orthorhombic SmAlO3: calculated and measured properties

### Longitudinal speed of sound
| source | value | notes |
|---|---|---|
| lab | 6.74 km/s | perovskite structure, polycrystal |
| r²SCAN | 7.14 km/s | calculated |

### Static dielectric constant
| source | value | notes |
|---|---|---|
| lab | 20.22 | by microwave dielectric measurement, on a dense polycrystal |
| lab | 20 | perovskite, ceramic, at microwave frequency |
| lab | 19 | - |
| PBE | 20.4 | calculated |
| r2SCAN+D4 | 18.9 | calculated |
| PBEsol | 19.1 | calculated |
| r2SCAN+rVV10 | 18.9 | calculated |
| LDA | 18.5 | calculated |
| RPBE | 21.4 | calculated |
| HSE06 | 18.7 | calculated |
| PBE+D3 | 19.5 | calculated |
| PBE0 | 18.6 | calculated |
| revPBE | 21.1 | calculated |
| r²SCAN | 19.2 | calculated |
| BLYP | 21.3 | calculated |
| r2SCAN+D3 | 18.9 | calculated |
| HSEsol | 17.9 | calculated |

### Bulk modulus
| source | value | notes |
|---|---|---|
| lab | 198 GPa | perovskite, isotropic aggregate |
| vdW-DF3-opt2 | 191 GPa | calculated |
| HSEsol | 208 GPa | calculated |
| LDA | 206 GPa | calculated |
| PBE | 179 GPa | calculated |
| vdW-DF-cx | 193 GPa | calculated |
| revPBE | 171 GPa | calculated |
| r2SCANh | 204 GPa | calculated |
| optB86b-vdW | 191 GPa | calculated |
| PBE0 | 198 GPa | calculated |
| r²SCAN | 200 GPa | calculated |
| BEEF-vdW | 178 GPa | calculated |
| MS2 | 199 GPa | calculated |
| HSE06 | 198 GPa | calculated |
| PBEsol | 193 GPa | calculated |

### Transverse speed of sound
| source | value | notes |
|---|---|---|
| lab | 4.14 km/s | perovskite, isotropic aggregate value |
| lab | 3.93 km/s | perovskite structure, polycrystal |
| r²SCAN | 4.17 km/s | calculated |

### Shear modulus
| source | value | notes |
|---|---|---|
| lab | 123 GPa | perovskite, isotropic aggregate value |
| vdW-DF3-opt2 | 118 GPa | calculated |
| r2SCAN+D4 | 127 GPa | calculated |
| PBE0 | 124 GPa | calculated |
| PBE | 110 GPa | calculated |
| PBE+D3 | 116 GPa | calculated |
| HSE06+D3 | 132 GPa | calculated |
| RPBE | 104 GPa | calculated |
| BEEF-vdW | 111 GPa | calculated |
| revPBE | 105 GPa | calculated |
| LDA | 123 GPa | calculated |
| vdW-DF2 | 104 GPa | calculated |
| PBEsol | 117 GPa | calculated |
| r²SCAN | 125 GPa | calculated |
| HSE06 | 124 GPa | calculated |

### Density
| source | value | notes |
|---|---|---|
| lab | 7.18 g/cm³ | perovskite |
| HSE06 | 7.18 g/cm³ | calculated |
| r2SCAN+rVV10 | 7.22 g/cm³ | calculated |
| r²SCAN | 7.17 g/cm³ | calculated |
| PBE | 6.96 g/cm³ | calculated |
| PBE0 | 7.18 g/cm³ | calculated |